DFT results

At the mBEEF level, RuGa2 intermetallic (No. 70) (remark: doubtful: it includes the strain energy of another functional's geometry) shows a formation energy of -0.5 eV per atom. In the lab, RuGa2 (Fddd) shows a formation enthalpy of -123 kJ/mol (give or take 0.017, by direct synthesis calorimetry).

According to LDA, spinel Sc2MgS4 has a formation energy of -1.9 eV per atom.

According to PBEsol, the manganese scandium iron oxide MnSc2FeO6 (No. 148) (remark: not the ground state) has a formation energy of -2.5 eV per atom.

According to PBEsol, BeMgGe2N4 (No. 40) (remark: doubtful: two programs disagree under PBEsol) has a formation energy of -0.6 eV per atom.

At the PET-OMAD-S (machine-learned potential) level, Ag2HfS2Te (No. 12) shows a formation energy of -0.7 eV per atom.

According to rVV10, Hf2SnS5Se (No. 8) has a formation energy of -1.2 eV per atom.

According to rev-vdW-DF2, ZrW2MoSe7S (No. 6) has a formation energy of -0.7 eV per atom.

According to r²SCAN, the hafnium titanium carbide Hf2TiC2 (No. 12) has a formation energy of -0.9 eV per atom.

At the r²SCAN level, the strontium bismuth oxide Sr3Bi2O (No. 63) shows a formation energy of -1.6 eV per atom.

At the rev-vdW-DF2 level, the scandium chloride ScCl3 (No. 148) shows a formation energy of -2.3 eV per atom. Measurements on it find a formation enthalpy of -220.8 kcal/mol, or -2.394 eV/atom (298 K).

At the MACE-MPA-0 (machine-learned potential) level, the barium palladium germanide Ba3Pd2Ge4 (No. 12) shows a formation energy of -0.7 eV per atom.

At the PBEsol level, Ta3W2Mo2 intermetallic (No. 2) shows a formation energy of -0.1 eV per atom.

At the r²SCAN level, perovskite CdSnO3 shows a formation energy of -1.7 eV per atom.

At the rVV10 level, Mo3WSe8 (Imm2) shows a formation energy of -0.6 eV per atom.

At the PET-OMat-S (machine-learned potential) level, Mg3HgTe2Se2 (No. 35) shows a formation energy of -0.8 eV per atom.

According to PBEsol, the magnesium bismuth oxide MgBiO3 (No. 146) has a formation energy of -1.7 eV per atom.

At the PET-OMat-S (machine-learned potential) level, Co3IrAl3Ga intermetallic (No. 47) shows a formation energy of -0.6 eV per atom.

At the r²SCAN level, Co5Pd4Ni (P3m1) shows a formation energy of 0.1 eV per atom.

According to PBEsol, V5Ir4Pt intermetallic (No. 123) has a formation energy of -0.5 eV per atom.

At the MACE-MPA-0 (machine-learned potential) level, Y4RuCu2Zn intermetallic (No. 166) shows a formation energy of -0.3 eV per atom.

According to LDA, Te5S (No. 1) has a formation energy of 0.0 eV per atom.

At the LDA level, LiZnPO4 (No. 82) (remark: doubtful: it includes the strain energy of another functional's geometry) shows a formation energy of -2.4 eV per atom.

According to MS-B86bl, the lanthanum iridium oxide LaIrO4 (No. 14) (remark: doubtful: it includes the strain energy of another functional's geometry) has a formation energy of -1.7 eV per atom.

According to TPSS, Cs2InCrI3Cl3 (No. 42) (remark: doubtful: it includes the strain energy of another functional's geometry) has a formation energy of -1.2 eV per atom.